Simulation summary

We ran LDA on rhombohedral perovskite cesium germanium bromide (shear strain of +2.25% between the [0001] and [11-20] directions) (remark: doubtful: the result may have an error that comes from the set-up or the analysis) and found that its mean electron effective mass is 0.13 electron masses.
We ran LDA on Br₂LaZr (space group R3m, No. 160) (+1% isotropic strain within the (0001) plane) (remark: doubtful: the average over energy may be far from the value at the Fermi level itself, and can even change the other way) and found that its density of states within about 0.2 eV of the Fermi level is 1.135 states/eV per atom.
When S₅Se₃W₄ (space group Pm, No. 6) is calculated with GFN1-xTB (tight binding), the mean electron effective mass is 0.59 electron masses.
When a 2D form of Se₃TeTiW is calculated with PBE, the mean distance to the nearest neighbour is 2.588 Å, the height between the outermost atoms is 3.528 Å, the lattice constant a is 3.442 Å, the lattice constant b is 6.045 Å and the mean distance from the Ti site to its 6 nearest neighbours is 2.619 Å.
When EuGe2-type calcium disilicide is calculated with WC, the density of states within about 0.2 eV of the Fermi level is 0.196 states/eV per atom and the mean Fermi velocity is 6.445 10⁵ m/s.
When In2GaAlO6 (space group R3) (at 10 GPa) is calculated with MACE-MPA-0+D3(BJ) (machine-learned potential), the volume is 10.2 Å³ per atom.
When Ba₂InSbTe₅ (space group Cmc2₁, No. 36) is calculated with MACE-MPA-0 (machine-learned potential), the volume is 37.6 Å³ per atom. Measurements on Ba2InSbTe5 (Pnma) find a volume of 35.34 Å³/atom (153 K, diffraction).
When YScGaN3 (space group Imm2) (at 15 GPa) is calculated with LDA, the hole mass (harmonic mean over directions) is 0.468 m_e.
We ran PET-OMAD-S (machine-learned potential) on a 2D form of platinum disulfide and found that its lowest optical phonon at the zone centre (negative if imaginary) is 299.9 cm⁻¹.
When HfO₈TaTi₂ (space group Imm2, No. 44) (lattice parameters set to HfTi₂VO₈ values) is calculated with r2SCAN+rVV10, the net magnetic moment is 0.08 μB per atom.
When GeSi₇ (space group R3m, No. 160) (+1.6% isotropic strain within the (0001) plane) is calculated with PBE, the hole mass (harmonic mean over directions) is 0.213 m_e.
When O₆PbRu₂Sr (space group Pmma, No. 51) (Pmma configuration, 67% heteroatomic pairs) is calculated with r2SCAN+rVV10, the density of states within about 0.4 eV of the Fermi level is 0.316 states/eV per atom, the spin polarisation near the Fermi level is -78.03 % and the largest spin moment on one atom is 1.132 μB.
We ran PBE on AgGaOS (space group Pmm2, No. 25) (-3.6% isotropic strain within the (010) plane) and found that its density of states within about 0.2 eV of the Fermi level is 0.121 states/eV per atom.
We ran SevenNet-l3i5+D3(BJ) (machine-learned potential) on Ga₂SSe (space group P6₃mc, No. 186) (-2% uniaxial strain parallel to [1-100]) and found that its energy relative to the unstrained cell is 2.106 meV/atom and its uniaxial stress, positive in tension is -1.467 GPa.
When Co₂RuSi₃V₃ (space group Imm2, No. 44) (-1.2% isotropic strain within the (001) plane) is calculated with PBEsol, the longest distance from Ru to its first shell of neighbours is 2.493 Å and the strain normal to the (001) plane is 1.270 %.
We ran PBE on Ga₄O₈Sn (space group C2/m, No. 12) (+4.5% biaxial strain parallel to (100), zero out-of-plane strain) and found that its energy relative to the unstrained cell is 52.28 meV/atom and its mean in-plane stress, positive in tension is 14.29 GPa.
When Li2NbBiO6 (space group R3) (R3 order with 54% unlike pairs) is calculated with PBEsol, the density is 5.748 g/cm³, the mean distance to the nearest neighbour is 1.959 Å, the lattice constant a is 5.341 Å and the lattice constant c is 28.90 Å.
We ran PBE on F₁₂LiNaSb₂ (space group R-3m, No. 166) (+0.8% isotropic strain within the (10-10) plane) and found that its mean electron effective mass is 0.98 electron masses.
We ran r2SCAN on PbSb2O6-type CaSb2O6 (space group P-31m) (remark: without LO-TO splitting) and found that its highest zone-center phonon frequency is 665 cm⁻¹.
We ran r2SCAN on HfO₆TaTi (space group Imm2, No. 44) and found that its formation energy is -3.25 eV per atom.
We ran GFN1-xTB (tight binding) on As₃Ga₄P (space group P-43m, No. 215) and found that its shear modulus (Hill average) is 31.85 GPa, its Young's modulus (Hill average) is 81.33 GPa, its elastic constant C11 is 91.26 GPa, its elastic constant C12 is 45.51 GPa, its elastic constant C44 is 39.75 GPa and its Poisson's ratio (Hill average) is 0.277.
We ran PBEsol on Co₆GeSi₅ (space group Pmm2, No. 25) and found that its net magnetic moment is 0.19 μB per atom.
We ran PET-MAD-S 1.6 (machine-learned potential) on Au₂LiRb (space group P4/mmm, No. 123) and found that its formation energy is -0.30 eV per atom.
We ran PBE on CdHgSe₂ (space group P3m1, No. 156) (+2.4% uniaxial strain parallel to [1-100]) and found that its lattice constant a is 4.480 Å, its lattice constant c is 7.164 Å, its density is 6.395 g/cm³, its mean distance to the nearest neighbour is 2.702 Å, its shortest distance from Hg to its first shell of neighbours is 2.713 Å and its longest distance from Hg to its first shell of neighbours is 2.723 Å.